First-principles data

hexagonal GaNb$_4$C$_3$ (P6$_3$/mmc, hexagonal), (0001)-plane biaxial strain: +0.8% by DFT-r2SCAN → volume per atom 13.0 Å³ per atom
cubic BZO by HISS → computed direct gap E$_g$,dir 5.855 eV [measured: smallest direct gap = 4.86 eV (cubic perovskite, UV-visible transmittance)]
hexagonal ordered LuTe$_{0.5}$S$_{0.5}$ (P6$_3$/mmc, hexagonal) by PET-OMat-S (machine-learned potential) → bulk modulus 83 GPa
orthorhombic InKSe (Cmcm, orthorhombic) by DFT-PBEsol (remark: without LO-TO splitting) → highest Γ-point phonon frequency 187 cm^-1
Ba2Ru2AsPF2 (Imma), +3% shear strain between [100] and [001] by DFT-HSE06 → computed band-gap energy 0.00 eV
monoclinic Bi$_3$As$_5$Te$_6$ (Pm, monoclinic), (001)-plane biaxial strain: +1% by N12 → volume per atom 29.5 Å³ per atom
RaCrS2 (P4/nmm), spins alternating (110) planes by SCAN → maximum site-projected spin moment 3.487 μB
trigonal Ni$_2$CoNb$_3$Si$_3$ (P3m1, trigonal), (0001)-plane biaxial strain: -0.5% by v2-sregTM (remark: doubtful: the average over energy may be far from the value at the Fermi level itself, and can even change the other way) → DOS near E$_F$ (about ±0.2 eV) 0.525 states/eV per atom
orthorhombic ordered Hf$_{0.5}$Zr$_{0.5}$O$_2$ (Cmmm, orthorhombic) by MS2 (remark: doubtful: it includes the strain energy of another functional's geometry) → ΔE$_f$ -3.49 eV per atom
Cd2SeTe (P3m1) by r²SCAN+rVV10 → computed band-gap energy 0.65 eV
Sn3SeSTe (C2/c, No. 15) by DFT-r2SCAN → theoretical density 5.872 g/cm³, average nearest-neighbor distance ⟨d$_{NN}$⟩ 2.975 Å, length of lattice vector a 7.454 Å, cell parameter along the b axis 12.86 Å, unit-cell edge length c 7.464 Å, lattice angle β of the conventional cell 109.9 °
orthorhombic Ga$_2$ZnLa (Cmcm, orthorhombic) by MACE-MPA-0 (machine-learned potential) (remark: without LO-TO splitting) → highest Γ-point phonon frequency 217 cm^-1